With PBEsol, we obtain for V1 Zr1 [Pm-3m] (-1.2% uniaxial strain along [001]) (remark: doubtful) a DOS within ~0.4 eV of EF of 1.212 states/eV per atom.
Calculations on Cu3 P1 S4 [Pc] with PBEsol yield a DOS within ~0.4 eV of EF of 0.479 states/eV per atom and a relative energy E_rel (reference: Pmn21 ordering) of 133.1 meV/atom.
With PW91, we obtain for Nb4CS3 [P3m1] a DOS within ~0.4 eV of EF of 0.653 states/eV per atom.
With r2SCAN, we obtain for Ce1 Cu9 Mg2 [P6_3/mmc] (-1% biaxial strain in the (11-20) plane) a DOS within ~0.4 eV of EF of 0.762 states/eV per atom.
Calculations on Ag1 Al4 Cu11 [P-4m2] (at 6 GPa) with PBEsol+D3(BJ) yield a DOS within ~0.4 eV of EF of 0.293 states/eV per atom.
Calculations on Pt3 Se8 Zr1 [P2/m] (+1.6% biaxial strain in the (001) plane, other dimensions held) with PBE+D3(BJ) yield a DOS within ~0.4 eV of EF of 0.262 states/eV per atom, a strain energy per atom of 5.777 meV/atom and a direction-averaged in-plane stress σip (positive for tension) of 2.630 GPa.
Calculations on L10 CoPt [P4/mmm] (no spin) with r2SCAN yield a DOS within ~0.4 eV of EF of 2.064 states/eV per atom.
Calculations on Ni1 Pt1 Si2 Zr2 [P2_1/m] with PBE yield a DOS within ~0.4 eV of EF of 0.409 states/eV per atom.
Calculations on C3 N5 Nb8 [Amm2] (+2.25% uniaxial strain along [010], other dimensions held) with PBEsol yield a DOS within ~0.4 eV of EF of 0.435 states/eV per atom, a strain energy per atom of 13.03 meV/atom and a stress along the uniaxial loading direction (positive for tension) of 17.05 GPa.
Calculations on Ge2 In1 Sb1 Te5 [P3m1] (+2.4% biaxial strain in the (0001) plane, other dimensions held) with r2SCAN yield a DOS within ~0.4 eV of EF of 0.226 states/eV per atom.
Calculations on CoNiSi4 [R-3m] (+2% biaxial strain in the (10-10) plane) with PBE yield a DOS within ~0.4 eV of EF of 0.218 states/eV per atom.
Calculations on Cu2TeSe [P3m1] with PBEsol yield a DOS within ~0.4 eV of EF of 0.340 states/eV per atom.
Calculations on TiVW2N2 [C2221] (-3% biaxial strain in the (001) plane, other dimensions held) with PBE yield a DOS within ~0.4 eV of EF of 0.413 states/eV per atom, a strain energy per atom of 46.15 meV/atom and a direction-averaged in-plane stress σip (positive for tension) of -22.52 GPa.
With PBEsol, we obtain for Co1 Mn1 O7 V2 [C2] a DOS within ~0.4 eV of EF of 0.497 states/eV per atom, a spin polarisation near the Fermi level of -46.75 % and a maximum local spin moment of 3.598 μ_B.
With AM05, we obtain for C4 Nb3 Ta2 Ti3 [P3m1] (+3.6% biaxial strain in the (0001) plane) a DOS within ~0.4 eV of EF of 0.774 states/eV per atom, a strain energy per atom of 48.02 meV/atom and a direction-averaged in-plane stress σip (positive for tension) of 14.94 GPa.
Calculations on Hf1 Nb3 S8 [P-3m1] with PBE+D3(BJ) yield a DOS within ~0.4 eV of EF of 0.458 states/eV per atom.
With PBE, we obtain for Al1 B5 P6 [Amm2] (at 4 GPa) a DOS within ~0.4 eV of EF of 0.100 states/eV per atom.
Calculations on Se2 Ta1 Te2 W1 [P3m1] with PBEsol (remark: doubtful) yield a DOS within ~0.4 eV of EF of 0.463 states/eV per atom.
Calculations on Mo3 N4 Zr1 [P-6m2] (P3m1 order with 6% unlike pairs) with r2SCAN yield a DOS within ~0.4 eV of EF of 0.419 states/eV per atom and a relative energy E_rel (reference: P-3m1 ordering) of 19.49 meV/atom.
Calculations on B4 Mn1 Ta1 [P6_3mc] (spins ferromagnetic) with PBEsol yield a DOS within ~0.4 eV of EF of 0.394 states/eV per atom, a spin polarisation near the Fermi level of 17.94 % and a maximum local spin moment of 1.300 μ_B.
Calculations on ordered As2Se0.5S0.5 [P-3m1] with rev-vdW-DF2 yield a DOS within ~0.4 eV of EF of 0.385 states/eV per atom.
With RPBE, we obtain for ZrTiV4Si12 [P2] a DOS within ~0.4 eV of EF of 0.365 states/eV per atom.
Calculations on C4 Mo3 Ta3 [P3m1] with LDA yield a DOS within ~0.4 eV of EF of 0.477 states/eV per atom.
Calculations on Cd6Hg2S3Se5 [R3m] with PBEsol (remark: doubtful) yield a DOS within ~0.4 eV of EF of 0.229 states/eV per atom.
Calculations on L10 PtFe [P4/mmm] (at 1.5 GPa) with LDA (VWN) yield a DOS within ~0.4 eV of EF of 1.262 states/eV per atom and a maximum local spin moment of 2.823 μ_B. In experiments on PtFe (P4/mmm), the ordered moment is 2.8 μB (for Fe, by neutron diffraction, on a bulk sample).
Calculations on Fe2 Mn1 Ni8 Pd1 [P4mm] with PBEsol yield a DOS within ~0.4 eV of EF of 0.844 states/eV per atom, a spin polarisation near the Fermi level of -43.04 % and a maximum local spin moment of 3.251 μ_B.
With optB86b-vdW, we obtain for Ni3 Pd1 Si4 Ti4 [Pm] a DOS within ~0.4 eV of EF of 0.533 states/eV per atom.
Calculations on As7 Ga7 P1 Sb1 [Cm] with PBE+D4 yield a DOS within ~0.4 eV of EF of 0.080 states/eV per atom.
With optB88-vdW, we obtain for VGe2Sb [P3m1] (at 4 GPa) a DOS within ~0.4 eV of EF of 0.666 states/eV per atom.
With WC, we obtain for Ir5 Sn7 [I4mm] (-4.5% biaxial strain in the (001) plane) a DOS within ~0.4 eV of EF of 0.316 states/eV per atom.
Calculations on TiB12C2 [R-3m] with PBE yield a DOS within ~0.4 eV of EF of 0.261 states/eV per atom.
Calculations on C5 Ge1 Si5 Sn1 [Cm] (+1% biaxial strain in the (001) plane) with PBEsol yield a DOS within ~0.4 eV of EF of 0.158 states/eV per atom, a strain energy per atom of 1.937 meV/atom and a direction-averaged in-plane stress σip (positive for tension) of 1.802 GPa.